{"compound": "ordered W₀.₇₅Mo₀.₂₅SSe", "space_group": "P6̄m2, No. 187", "system": "P atom occupying a Se lattice site (next to 3 Mo), 1 of 12 replaced", "method": "PBE+D3(BJ)", "ΔE_sub [eV]": 1.3}
{"compound": "wurtzite indium antimonide", "method": "r2SCAN", "calculated minimum vertical band gap [eV]": 0.146, "experimental value": "InSb (zinc blende, F-43m): band gap = 0.17 eV (300 K, FTIR transmittance)"}
{"compound": "magnesium metagermanate", "space_group": "C2/m, No. 12", "method": "SevenNet-l3i5+D3(BJ) (machine-learned potential)", "mean atomic volume [A^3/atom]": 10, "experimental value": "MgGeO3 (C2/c): volume = 10.88 Å³/atom (293 K, diffraction)"}
{"compound": "YFeNi3Pt", "space_group": "P-6m2", "method": "PBEsol", "remark": "doubtful: the cell and its end members may not have kept one structure", "mixing enthalpy with respect to P6̄m2 YFeNi₄ and P6̄m2 YFePt₄ [meV/atom]": -24.45}
{"compound": "Y2ScInN4", "space_group": "Cm", "method": "PBE", "average electron effective mass [m₀]": 0.38}
{"compound": "β-MoB2", "space_group": "R-3m", "method": "PET-OMat-S (machine-learned potential)", "mean atomic volume [A^3/atom]": 9, "experimental value": "MoB2 (P6/mmm): volume = 8.27 Å³/atom (diffraction)"}
{"compound": "GaSc2AlO6", "space_group": "R3", "method": "PBE", "remark": "doubtful", "hole effective mass (harmonic mean over directions) [m₀]": 1.317}
{"compound": "rhombohedral antimony(112̄0)", "space_group": "R3̄m, No. 166", "system": "4.4 Å slab", "method": "r2SCAN", "calculated band gap [eV]": 0.0, "experimental value": "bulk Sb (amorphous): band gap = 0.1 eV"}
{"compound": "Cs₄Au₆S₅", "space_group": "P31m, No. 157", "system": "neutral vacant Cs site (13-fold site), periodic cell with 30 atoms", "method": "PBEsol", "total spin moment ms of the cell [μB]": 1, "largest local magnetic moment (spin contribution) [μB]": 0.113}
{"compound": "HfZrTiN₃", "space_group": "P3m1, No. 156", "system": "neutral vacant Hf site, vs. pure elements, 24 atoms/cell", "method": "LDA", "remark": "doubtful: it includes the strain energy of another functional's geometry", "ΔEf [eV]": 3.9}
{"compound": "CoAg2Cu", "space_group": "Ama2", "system": "(100) surface, 8.6 Å film", "method": "EAM (force field)", "surface energy γ [J/m2]": 1.1}
{"compound": "HfZr₂TiNbN₅", "space_group": "Imm2, No. 44", "method": "PBEsol", "density of states N(E) averaged over approximately EF ± 0.4 eV [states/eV per atom]": 0.379, "mixing enthalpy with respect to Imm2 HfTi₃NbN₅ and Imm2 HfZr₃NbN₅ [meV/atom]": 15.66}
{"compound": "GeSi₂N₄(010)", "space_group": "P2₁/m, No. 11", "system": "7.5 Å slab", "method": "PET-OMat-S (machine-learned potential)", "surface energy γ [J/m2]": 2.4}
{"compound": "Ga₃PAs₂", "space_group": "P3m1, No. 156", "system": "neutral vacant As site (site 2 of 2), periodic cell with 24 atoms", "method": "SCAN", "remark": "doubtful: the moment doesn't fit the electron count, so bands are partly filled on this k-mesh", "total spin moment ms of the cell [μB]": 0.556, "largest local magnetic moment (spin contribution) [μB]": 0.047}
{"compound": "WMo₂Ni₂(100)", "space_group": "C2/m, No. 12", "system": "11.9 Å slab", "method": "PBE", "surface energy γ [J/m2]": 2.7}
{"compound": "Ba2SrZr2SnO9", "space_group": "Cmmm", "method": "PW91", "remark": "doubtful: it includes the strain energy of another functional's geometry", "mixing enthalpy with respect to Cmmm Ba₃Zr₂SnO₉ and Cmmm Sr₃Zr₂SnO₉ [meV/atom]": 0.158}